DFT results

DFT (PBEsol) gives Mg4ZnS5 (I4/m) a calculated E_gap of 1.83 eV.
HSE06 hybrid DFT predicts that tetragonal AgHg2GaSe4 (I-42m) has a direction-averaged hole mass m_h (harmonic mean) of 0.173 m_0.
MACE-MPA-0 (machine-learned potential) gives tetragonal Al2AsSb (I-42d) an elastic stiffness constant C44 of 39.64 GPa, a ν_VRH of 0.295, a H_V (empirical estimate) of 4.404 GPa, a longitudinal sound velocity v_l (polycrystalline) of 5.030 km/s, a transverse acoustic velocity v_T in polycrystalline form of 2.714 km/s and a Debye characteristic temperature from elastic data of 303.4 K.
DFT (PBEsol) gives monoclinic InAl3As2Sb2 (Pm) a CBM effective mass of 0.11 m_0.
HSE06 hybrid DFT gives orthorhombic FeIr5 (Cmmm) (under uniaxial strain of +2.4% in the [100] direction) a calculated E_gap of 0.00 eV.
MACE-MPA-0 (machine-learned potential) gives orthorhombic SrPb4SeS4 (Imm2) a transverse acoustic velocity v_T in polycrystalline form of 1.897 km/s and a Debye characteristic temperature from elastic data of 207.3 K.
DFT (PBEsol) predicts that tetragonal Ti2IrAg (P4/mmm) (same cell size and shape as Sc2IrAg) has a lowest optical phonon frequency at Γ (imaginary shown as negative) of -65.76 1/cm.
PET-MAD-S 1.6+D3(BJ) (machine-learned potential) gives tetragonal CsMgH2F (P4/mmm) an elastic stiffness constant C44 of 49.88 GPa, a ν_VRH of 0.189, a longitudinal sound velocity v_l (polycrystalline) of 4.868 km/s, a transverse acoustic velocity v_T in polycrystalline form of 3.013 km/s and a Debye characteristic temperature from elastic data of 402.7 K.
DFT (PBEsol) predicts that TaVAu10 (Imm2) (remark: not the ground state) has a formation enthalpy of -0.02 eV atom⁻¹.
GW (G0W0 from r2SCAN) gives PbMg3Zn2Se6 (Cm) a calculated E_gap of 2.64 eV.
PET-OMat-S (machine-learned potential) gives monoclinic Hf2Ti4CN3 (C2) a bulk elastic modulus of 191 GPa.
DFT (PBEsol) predicts that BaCuSn2Ge (I4mm) has a formation enthalpy of -0.44 eV atom⁻¹.
In experiments on SiSe2 (Ibam), the volume is 28.28 Å³/atom (diffraction). DFT (PBEsol) gives tetragonal SiSe2 (P4_12_12) a volume per atom of 20.7 Å³/atom.
HSE06 hybrid DFT gives MnWPt10 (C2/m) (remark: not the ground state) a spin polarization P close to the Fermi level of -10.64 % and a maximum site-projected spin moment of 4.404 μ_B.
In the lab, unstrained BaSi2 (Pnma) shows a band gap of 1.3 eV. DFT (PBEsol) predicts that orthorhombic BaSi2 (Pnma) (-1% uniaxial strain along [010]) has a calculated E_gap of 0.63 eV.
HSE06 hybrid DFT gives Au4Si (I-42m) a calculated E_gap of 0.00 eV.
vdW-DF3-opt1 predicts that tetragonal Pb3SnS4 (P4/mmm) has a formation enthalpy of -0.63 eV atom⁻¹.
DFT (PBEsol) gives monoclinic CsNaK4I6 (C2/m) an average bond length from Na to its 6 closest atoms of 3.368 Å and an average bond length from Cs to its 6 closest atoms of 3.679 Å.
HSE06 hybrid DFT predicts that monoclinic Cs2KInBr4 (P2/m) (at 3 GPa) has a calculated lowest direct bandgap of 3.683 eV.
SevenNet-l3i5 (machine-learned potential) predicts that tetragonal BaMgBiH (P4/nmm) has a formation enthalpy of -0.63 eV atom⁻¹.
DFT (PBEsol) predicts that tetragonal Sc3ZrSn2 (P-4m2) has a lowest optical phonon frequency at Γ (imaginary shown as negative) of 82.51 1/cm, a basal-plane resistivity due to electron-phonon scattering at room temperature of 58.09 μΩ cm, a ρ_c (phonon-limited, 300 K) of 133.8 μΩ cm, a λ_e-ph of 0.402 and a mean free path l_e of conduction electrons at room temperature of 3.667 nm.
DFT (PBEsol) predicts that rhombohedral Hg5Se2Te3 (R3m) (remark: without LO-TO splitting) has a highest Γ-point phonon frequency of 165 1/cm.
PET-MAD-S 1.6 (machine-learned potential) gives orthorhombic GeZr3C3Sn (Amm2) (same cell size and shape as GeTa3C3Sn) a lowest optical phonon frequency at Γ (imaginary shown as negative) of 51.69 1/cm.
HSEsol+SOC gives Ca2PdAgP2 (P-6m2) an electronic density of states near the Fermi level (within about 0.2 eV) of 0.160 states/eV per atom.